Simulation summary

MoNi4 [I4/m], +0.5% biaxial strain in the (001) plane by GGA-PBE -> calculated VBM–CBM gap 0.00 eV; vs lab value: unstrained MoNi4 (I4/m): band gap = 0 eV (metallic, no gap)
Ti4Co7Ge6 [Im-3m] by GGA-PBE -> calculated VBM–CBM gap 0.00 eV
NiFe [Pmmn], -2% biaxial strain in the (001) plane by DFT-LDA -> calculated VBM–CBM gap 0.00 eV
YMn3Nb3Ge6 [P6mm], biaxially strained by +1.6% in the (0001) plane by optB86b-vdW -> calculated VBM–CBM gap 0.00 eV
Mn2Cu3 [C2/m], biaxially strained by +3% in the (001) plane by GGA-PBEsol -> calculated VBM–CBM gap 0.00 eV
ordered ZnS0.5Se0.5 [P-4m2], +2.25% (001) biaxial strain, out-of-plane dimension fixed by HSE06@PBE -> calculated VBM–CBM gap 2.50 eV
AuBiSbCl [R3m], at 1 GPa by PBE+D3(BJ) -> calculated VBM–CBM gap 0.54 eV
LiFeP [P4/nmm], +3% [001] uniaxial strain, lateral dimensions fixed by DFT-LDA -> calculated VBM–CBM gap 0.00 eV
ordered In0.5Al0.25Ga0.25As [Pm], biaxially strained by +1.5% in the (010) plane by PBE+rVV10L -> calculated VBM–CBM gap 0.00 eV
YLuAl2O6 [P-3m1], biaxially strained by -2% in the (10-10) plane by PBE0@PBE -> calculated VBM–CBM gap 6.30 eV
Ag2In2Si [Cm], at 16 GPa by GGA-PBEsol -> calculated VBM–CBM gap 0.00 eV
vacancy-ordered double perovskite K2SnCl6 [Fm-3m] by PBE+D3 -> calculated VBM–CBM gap 2.37 eV
ordered Ge2.5Si0.5N4 [R-3m], +2% (10-10) biaxial strain, out-of-plane dimension fixed by HSE06@PBE -> calculated VBM–CBM gap 3.04 eV
OsSnSe [Pmn2_1] by HSE06@PBE -> calculated VBM–CBM gap 1.10 eV
Co2Ni6Si3Ge [P3m1] by GGA-PBE -> calculated VBM–CBM gap 0.00 eV
Ga2AlAs2Sb [Cm], [001]–[010] shear strain: +1.5% by DFT-LDA -> calculated VBM–CBM gap 0.22 eV